With GW (G₀W₀@PBEsol), we obtain for ordered Si0.5Ge0.5 [No. 51] a calculated energy gap of 0.7 eV. As measured, Si0.5Ge0.5 (alloy, amorphous) has an optical gap of 1.45 eV (film, hydrogenated a-Si,Ge:H, about 50 at.% Ge, glow discharge, Tauc plot).

Calculations on lanthanum scandium oxide [No. 156] with DFT-PBE yield a calculated energy gap of 3.5 eV. As measured, LaScO3 (Pnma) has a band gap of 6.0 eV (onset of optical conductivity).

Calculations on Ca1 O8 V4 [No. 166] with DFT-PBEsol yield a calculated energy gap of 0.0 eV.

With DFT-PBE, we obtain for Al3 La2 O9 Y1 [No. 65] ((001)-plane biaxial strain: +3.6%, cell clamped out of plane) a calculated energy gap of 2.8 eV.

Calculations on Al1 Co2 Cu2 [No. 44] (-1.5% strain along the [100] axis, no transverse cell relaxation) with DFT-PBEsol yield a calculated energy gap of 0.0 eV.

Calculations on N2 Sc1 Y1 [No. 187] (pressurized to 5 GPa) with DFT-PBEsol (remark: doubtful) yield a calculated energy gap of 0.4 eV.

Calculations on ordered In0.4Al0.6As0.6Sb0.4 [No. 1] (lattice parameters set to Ga2Al3As3Sb2 values) with SCAN (remark: doubtful: so small a gap may close between the k-points) yield a calculated energy gap of 0.0 eV.

With LAK, we obtain for ordered In0.5Ga0.5As [No. 31] (lattice parameters set to InGaP2 values) a calculated energy gap of 1.5 eV. Experiment gives In0.5Ga0.5As (alloy) a band gap of 0.8 eV (polycrystal, 100 K, direct, n = 5e16 to 2.5e18 cm-3, photoconductivity).

With DFT-HSE06, we obtain for cubic BaZrO3 [Pm-3m] a calculated energy gap of 4.8 eV. When it is measured, the band gap is 5.0 eV (perovskite, powder, optical spectroscopy).

Calculations on ZrCu [Pm-3m] (+1.5% biaxial strain in the (001) plane) with DFT-PBE yield a calculated energy gap of 0.0 eV.

Calculations on InVO4 [I41/a] (on the lattice of LuVO4) with vdW-DF yield a calculated energy gap of 1.6 eV.

Calculations on C1 O8 Si3 [No. 5] ((001) plane strained biaxially by +1.5%) with PBE0@PBE yield a calculated energy gap of 8.6 eV.

Calculations on Cu1 O4 Sn3 [No. 160] (pressurized to 1 GPa) with DFT (LDA) yield a calculated energy gap of 0.0 eV.

With WC, we obtain for lithium aluminum disulfide [No. 156] ((0001) plane strained biaxially by -3%) a calculated energy gap of 1.6 eV.

With GLLB-SC, we obtain for germanium(II) selenide [No. 63] (lattice parameters set to SnSe values) (remark: doubtful) a calculated energy gap of 1.8 eV. In the lab, unstrained GeSe (orthorhombic) shows a band gap of 1.2 eV (approximate value).

With PBEsol0, we obtain for Al2 Bi1 O6 Sc1 [No. 146] a calculated energy gap of 4.8 eV.

Calculations on Ga3AlN4 [Cm] (+1% biaxial strain in the (100) plane) with DFT (LDA) yield a calculated energy gap of 2.4 eV. When Al0.25Ga0.75N (alloy, amorphous) is measured, the optical gap is 4.1 eV (film, from transmission cutoff near 300 nm, UV-visible transmission).

Calculations on Be12Zr [I4/mmm] with LAK yield a calculated energy gap of 0.0 eV.

With rev-vdW-DF2, we obtain for Sn2Ge2SSe3 [Pm] (-1.2% uniaxial strain along [100]) a calculated energy gap of 0.5 eV.

Calculations on Pd1 Pt1 Si2 [No. 26] ((010) plane strained biaxially by +3.6%) with PW91 yield a calculated energy gap of 0.0 eV.

With PW91, we obtain for Ge1 Ni3 Pt1 Si3 [No. 6] (pressurized to 8 GPa) a calculated energy gap of 0.0 eV.

Calculations on Al2 In1 N3 [No. 36] ((001) plane strained biaxially by +3%) with GLLB-SC yield a calculated energy gap of 3.1 eV.

With DFT-PBE, we obtain for MnFeNi6 [P4/mmm] (+3% uniaxial strain along [001]) a calculated energy gap of 0.0 eV.

Calculations on 1T-titanium(IV) selenide ((0001) plane strained biaxially by -0.8%) with DFT (LDA) yield a calculated energy gap of 0.0 eV. As measured, unstrained TiSe2 (P-3m1) has a band gap of 0.07 eV.

With HSE06@PBE, we obtain for ordered MoS0.5Se0.5Te [No. 156] ((0001) plane strained biaxially by -1.5%) a calculated energy gap of 0.7 eV.

With DFT-PBE, we obtain for Mn3 Te4 [No. 166] a calculated energy gap of 0.0 eV.

Calculations on tetragonal perovskite lead(II) titanate ((001) plane strained biaxially by -1.6%) with GW (G₀W₀@PBE) yield a calculated energy gap of 3.4 eV.

With rVV10, we obtain for ordered Cd0.5Zn0.5O [No. 99] a calculated energy gap of 0.0 eV.

With HSE06@PBE, we obtain for C2 K2 Pt1 [No. 164] (+5.4% shear deformation between [11-20] and [1-100]) a calculated energy gap of 1.6 eV.

With mBJ, we obtain for ordered Mg0.5Cd0.25Zn0.25S [No. 121] ((001) plane strained biaxially by +1.2%) a calculated energy gap of 3.7 eV.

Calculations on L10 PtNi [P4/mmm] (at 16 GPa) with DFT-r2SCAN yield a calculated energy gap of 0.0 eV. When Pt0.5Ni0.5 (alloy, disordered fcc, Fm-3m) at ambient pressure is measured, the band gap is 0 eV (a metal, no gap).

With LDA (VWN), we obtain for hexagonal close-packed metallic silver (relaxed from hcp) a calculated energy gap of 0.0 eV. Experiment gives Ag (Fm-3m) a band gap of 0 eV (a metal, no gap).